Within GGA-PBEsol, Be5MgS4Te2 (P3m1) is found to have a formation energy from the elements of -0.79 eV per atom.
Within PET-OMat-S (machine-learned potential), Mg2GaPN4 (Pmn2_1) (+0.8% (001) biaxial strain) is found to have an atomic volume of 11.4 A^3/atom.
Within HSE, LaAg2Al2 (I4/mmm) (+3% uniaxial deformation along [110]) is found to have a calculated electronic band gap of 0.00 eV.
Within MACE-MPA-0+D3(BJ) (machine-learned potential), dry ice (CO2) is found to have an atomic volume of 17.3 A^3/atom. Measurements on it find a volume of 14.82 Å³/atom (150 K, diffraction).
Within TASK, CuAgZnSiSe4 (I-4) is found to have a me* of 0.18 m0.
Within r2SCAN+D3(BJ), InGaY2N4 (R3m) (+1.2% uniaxial deformation along [11-20]) (remark: doubtful) is found to have an average high-frequency dielectric constant of 6.876 and a mean long-wavelength refractive index of 2.622.
W3Mo5 (P4/mmm) was studied in GGA-PBEsol (remark: without LO-TO splitting), where its highest Γ-point phonon frequency equals 254 cm⁻¹.
GaSb3N3As (P3m1) was studied in HSE12s (remark: doubtful: this method may have relaxed the cell to another structure than the given one), where its calculated min. direct gap equals 0.806 eV and its directionally averaged hole effective mass (harmonic mean) equals 0.611 m0.